Calculated properties

- ZrSc2N (1 0 3) (Immm): r2SCAN meta-GGA surface formation energy 1.43 J/m²
- BiNaTeS (R3m): HSE06 with spin-orbit coupling difference between the direct and fundamental band gaps (HSE06+SOC) 0.00 eV, SOC-induced band gap narrowing (HSE06) 0.94 eV
- tritin tetraoxide (Sn3O4) (Pca2_1): r²SCAN+rVV10 rigidity modulus 26 GPa, Young's modulus 62 GPa
- Ga2ZnIr3 (P-3m1), interstitial H (H_i): revTPSS (remark: in a cell of 18 atoms) binding energy for single-H insertion -1.28 eV, change in cell volume induced by one extra hydrogen atom 4.3 Å3
- Zr3Ti4Al13 (P4/mmm), (001) surface: r2SCAN meta-GGA surface formation energy 1.57 J/m²
- Lu2CaO4 (Cmcm): r2SCAN meta-GGA atomic volume 13.3 Å³/atom; vs measured: Lu2CaO4 (Pnma): volume = 13.29 Å³/atom (diffraction)
- BeNb3Hf2GeSi2 (Pnma): DFT (PBEsol) mass density 8.97 g/cm3, formation energy with respect to competing phases 9 meV per atom, N(EF) 0.30 per eV per atom
- GaZn2Mg9Se12 (1 0 0) (Cm): r2SCAN meta-GGA (remark: may be polar) surface formation energy 0.50 J/m²
- I-copper tungsten sulfide: r2SCAN meta-GGA K0 23 GPa
- W2CdCa11O12F12 (P1): HSE06 hybrid DFT calculated electronic band gap 4.87 eV
- Pd11GdCa3NaO16 (Cm): r2SCAN meta-GGA (remark: the magnetic order is undecided) largest atomic magnetic moment 6.89 μ_B, μ_0M_s 0.21 T, energy by which FM order is favored over the best competing order -3 meV per magnetic atom
- Ru2Na2O7 (Ima2): r2SCAN meta-GGA formation energy per atom -1.10 eV per atom
- Hf2AlLiN4 (1 2 1) (Pc): r2SCAN meta-GGA surface formation energy 1.57 J/m²
- Ta2Ti2Al3La4Ba2CsO22 (P2_1/c): r2SCAN meta-GGA formation energy per atom -3.41 eV per atom
- wurtzite AlP (P63mc), (11-20) surface: r2SCAN meta-GGA surface formation energy 0.94 J/m²
- SnIn4Mg2Na8GeTeSe4S11 (P1): r2SCAN meta-GGA atomic volume 26.4 Å³/atom
- Ge3F8 (P21/c): r²SCAN+rVV10 mass density 4.29 g/cm3, formation energy with respect to competing phases -25 meV per atom, cohesive energy 4.18 eV per atom
- Na2Ti4O9 (P-3c1): r2SCAN meta-GGA net spin moment 0.00 μB per atom
- LaAuO2 (R-3m), interstitial H: the study of a defect (r²SCAN, against HSE06's band edges) E_f(defect) at EF = (EV + EC)/2 for the most favorable chemical potentials 1.66 eV
- MgTlLiKSbSe4 (11-20) (R3m): r²SCAN+rVV10 surface formation energy 0.49 J/m²
- In2SeS2 (Cc): r²SCAN+rVV10 atomic volume 27.0 Å³/atom
- HgPd4Sb12 (Im-3): r²SCAN+rVV10 mass density 8.10 g/cm3, formation energy with respect to competing phases 11 meV per atom, cohesive energy 3.28 eV per atom, N(EF) 0.50 per eV per atom
- PdHf18Sn5O48 (C2): r2SCAN meta-GGA rigidity modulus 82 GPa, Young's modulus 214 GPa
- Hf2BN (10-16) (P-6m2): r2SCAN meta-GGA surface formation energy 2.34 J/m²